PtSeS [P63mc] by HSE06 => calculated band gap 1.03 eV
YSb2O4Cl [P4/mmm] by HSE06 => calculated band gap 1.69 eV
Rb2Sn2O3 [R-3m] by r2SCAN => calculated band gap 1.37 eV
O16 Pb1 Si4 Zr3 [No. 122] by HSE06 => calculated band gap 3.84 eV
LuAuSn [F-43m] by HSE06 => calculated band gap 0.14 eV
As4 Bi3 O16 Y1 [No. 81] by DD-r2SCANH with spin-orbit coupling => calculated band gap 4.84 eV
B1 barium monotelluride by HSE06 => calculated band gap 2.30 eV
zinc hexafluorostannate [No. 148] by HSE06 => calculated band gap 6.35 eV
NaAsSe2 [Cc] by HSE06 => calculated band gap 1.75 eV; vs experiment: NaAsSe2 (Pc): band gap = 1.75 eV (powder, optical absorption edge)
rock-salt BaO [Fm-3m] by HSE06 => calculated band gap 3.30 eV; vs experiment: band gap = 4.0 eV (rocksalt)
F2 S2 Zn3 [No. 119], start: r²SCAN by GW (G0W0 from r2SCAN) => calculated band gap 4.24 eV
D022 TaGa3 by r2SCAN => calculated band gap 0.00 eV
LiTe2O4Cl [P4/mmm] by HSE06 => calculated band gap 1.37 eV
B2 Na1 Nb1 O6 [No. 4] by HSE06 => calculated band gap 5.12 eV
copper(I) tetrathiophosphate [No. 186] by r2SCAN+rVV10 => calculated band gap 0.44 eV
Cd1 F6 Na1 Y1 [No. 143] by HSE06 => calculated band gap 7.55 eV
ThAsSe [P4/nmm] by r2SCAN => calculated band gap 0.00 eV; vs experiment: band gap = 0 eV (metallic, no gap)
H3 Li3 Pd2 [No. 139] by r2SCAN => calculated band gap 0.00 eV
TlTaF6 [R-3] by an optimally tuned hybrid with spin-orbit coupling => calculated band gap 8.51 eV
Li1 S2 Y1 [No. 164] by r2SCAN+rVV10 => calculated band gap 2.30 eV
O2 Rb1 Sb1 [No. 15] by r2SCAN+rVV10 => calculated band gap 2.44 eV
Ge1 Pb1 S2 [No. 11] by HSE06 => calculated band gap 1.03 eV
BiPtI [P-3m1] by HSE06 => calculated band gap 0.00 eV
F6 K1 Li1 Si1 [No. 216] by r2SCAN => calculated band gap 8.92 eV